Calculated properties

HSE06@PBE run on ordered W0.5Mo0.5Se2 (Pmma, no. 51) finished: calculated smallest direct gap = 1.530 eV; vs lab value: W0.5Mo0.5Se2 (alloy, P63/mmc): smallest direct gap = 1.56 eV (optical absorption at room temperature)
HSE06@PBE run on (11-20) CuPt-ordered In0.5Al0.5P surface (R3m, no. 160), d_slab = 8.1 Å finished: calculated smallest direct gap = 2.421 eV; vs lab value: In0.5Al0.5P (alloy, F-43m): smallest direct gap = 2.69 eV (film, 5 K)
HSE run on (11-20) wurtzite InN surface (P63mc, no. 186), d_slab = 7.1 Å finished: electron affinity = 4.61 eV; vs lab value: InN (P63mc): electron affinity = 5.8 eV (approximate)
HSE06@PBE run on (100) orthorhombic ZnGeN2 surface (Pna21, no. 33), d_slab = 8.3 Å finished: calculated smallest direct gap = 2.272 eV; vs lab value: bulk ZnGeN2 (Pna21): band gap = 3.2 eV
DFT-LDA run on CdNiO2 (P3m1, no. 156) finished: volume = 12.7 Å³ per atom
GGA-PBE run on m-ZrO2, neutral v_Zr defect, cell size N_atoms = 24 (remark: doubtful: the moment doesn't fit the electron count, so bands are partly filled on this k-mesh) finished: net spin moment of the cell = 2.3 μB, largest spin moment on one atom = 0.706 μB
EAM (force field) run on FeCoNi (P3m1, no. 156) finished: bulk modulus = 156 GPa; vs lab value: FeCoNi (alloy, Fm-3m): bulk modulus = 177 GPa (from single-crystal sound velocities)
r²SCAN run on ZrAl3 (C2/m, no. 12) finished: density of states within about 0.4 eV of the Fermi level = 0.244 states/eV per atom
GGA-PBE run on GaSe (P63/mmc), (11-20) surface, 5.8 Å film finished: mean distance to the nearest neighbour = 2.714 Å, distance between the film's outermost nuclei = 3.671 Å, shortest distance between two atoms = 2.704 Å
GGA-PBE run on TaNbAsP (Imm2), (010) surface, 5.1 Å film finished: work function = 4.43 eV
PET-OMat-S+D3(BJ) (machine-learned potential) run on WSSe (P-6m2, no. 187), N_Se defect, 1/8 substitution finished: substitution energy = 1.15 eV
GGA-PBEsol run on Mn2Co21B6 (Fm-3m, no. 225), Fe_Co defect (12-fold site), 1/21 substitution finished: largest spin moment on one atom = 2.582 μB
GGA-PBEsol run on (110) Pd surface (Fm-3m, no. 225), d_slab = 5.5 Å finished: surface energy = 2.07 J/m²; vs lab value: Pd (fcc, Fm-3m): mean surface energy = 2.1 J/m²
PET-MAD-S 1.6 (machine-learned potential) run on Ca2Mg4As3N (Cm, no. 8) finished: shear modulus (Hill average) = 34.33 GPa, Young's modulus (Hill average) = 83.94 GPa, highest zone-centre vibration of the computed cell = 428.7 cm⁻¹, energy of mixing from CaMg2N2 and CaMg2As2 in the P-3m1 structure = 110.8 meV/atom, Poisson's ratio (Hill average) = 0.223, longitudinal speed of sound in a polycrystal = 5.408 km/s
GGA-PBEsol run on (0001) Fe3Sn surface (P63/mmc, no. 194), d_slab = 8.5 Å finished: work function = 4.64 eV
GGA-PBEsol run on Ir2PtPdSi4 (Pm, no. 6), In_Si defect (site 4 of 4), doped with 6.25% indium finished: lattice constant a = 5.470 Å, lattice constant b = 3.499 Å, lattice constant c = 6.123 Å, mean distance from the doped site to its 8 nearest neighbours = 2.698 Å, change in volume per atom = 1.783 %